Formula & Symmetry & Case & Theory & Result & observed \\
\hline
tetragonal GdCuHg16Be2Se20(110) surface & P-4 & - & r2SCAN+rVV10 & surface formation energy 0.41 J m⁻² & - \\
trigonal CaBiSbO6 & P312 & - & r2SCAN+rVV10 & heat of formation -1.82 eV/atom & - \\
orthorhombic CsZr4Ga2Sb2 & Cmmm & - & r2SCAN meta-GGA & crystal density 6.48 g/cm^3; energy relative to competing phases -1 meV atom⁻¹; cohesive energy Ec 4.58 eV/atom; D(EF) 0.35 per eV per atom & - \\
cubic V3(PO4)2 & P4332 & - & HSE06 hybrid DFT & net magnetic moment μ 0.00 μB/atom & - \\
NaAgCl2 & R-3m & - & r2SCAN meta-GGA & heat of formation -1.36 eV/atom & - \\
monoclinic Cr3Te4 & - & - & r2SCAN meta-GGA & volume 25.1 Å^3/atom & - \\
Ni3Ti-type HfPd3 & - & - & r2SCAN meta-GGA & net magnetic moment μ 0.00 μB/atom & - \\
Sr2Cu3NbO6 & P63/mcm & (21-30) surface & r2SCAN meta-GGA & surface formation energy 0.69 J m⁻² & - \\
orthorhombic Ti2FeCo3GaGe & Cmme & - & r2SCAN meta-GGA & bulk modulus K 179 GPa & - \\
RbSbO3 & R-3 & - & r2SCAN+rVV10 & volume 16.3 Å^3/atom & - \\
triclinic Be7H4Te5 & P1 & - & r2SCANh & heat of formation -0.34 eV/atom & - \\
Cr2B & I4/mcm & (101) surface, no spin & r2SCAN meta-GGA & workfunction 4.25 eV & Cr2B (Fddd): work function = 2.46 eV (extrapolated to 0 K from linear high-temperature dependence) \\
tetragonal Ba24Zr3RuO31S & P4mm & - & r2SCAN meta-GGA & maximum atomic magnetic moment μ_max 2.07 Bohr magnetons; energy of the lowest non-ferromagnetic order relative to the ferromagnetic state -2 meV per magnetic atom & - \\
tetragonal Zn2AsI & I-42d & - & r2SCAN+rVV10 & volume 26.8 Å^3/atom & - \\
Ir9HgSn8Bi2 & R-3m & (0001) surface & r2SCAN meta-GGA & surface formation energy 0.28 J m⁻² & - \\
monoclinic ordered Mg0.5Cd0.5Co4B4 & P21/m & - & r2SCAN meta-GGA & crystal density 7.20 g/cm^3; energy relative to competing phases 47 meV atom⁻¹; cohesive energy Ec 5.23 eV/atom; D(EF) 0.24 per eV per atom & - \\
tetragonal HfSiSe & P4/nmm & - & r2SCAN+rVV10, for its lowest face & surface energy 0.36 J m⁻²; work function Φ 4.81 eV & - \\
cubic NiB32As32 & P-43m & H in an interstitial position & the study of a defect in DD-RSH-CAM (with r2SCAN's lattice and size correction) & H⁺ interstitial formation energy for EF at the top of the valence band (DD-RSH-CAM, chemical potential set by H2 gas) 1.37 eV & - \\
orthorhombic HgBrCl & Pnma & - & r2SCAN+rVV10 & heat of formation -0.68 eV/atom & - \\
tetragonal ordered Sn0.8Ge0.2O & P4/n & - & r2SCAN meta-GGA & calculated band-gap energy 0.58 eV & - \\
tetragonal RbPb2IBr4 & I4/mcm & against: water & G₀W₀@r2SCAN & one-shot GW band gap 4.11 eV & RbPb2IBr4 (alloy, tetragonal layered, RbPb2Br5 type, I4/mcm): optical gap = 2.94 eV (optical absorption spectroscopy) \\
orthorhombic SnNbO4(221) surface & Cmmm & - & r2SCAN+rVV10 & surface formation energy 0.48 J m⁻² & - \\
hexagonal Sr10V6O25 & P-6 & - & HSE06 hybrid DFT & calculated minimum vertical gap between the valence and conduction bands 3.55 eV & - \\
monoclinic CuCd2InSe4 & Cm & - & HSE06 hybrid DFT & calculated band-gap energy 0.70 eV & CuCd2InSe4 (alloy, F-43m): band gap = 1.05 eV \\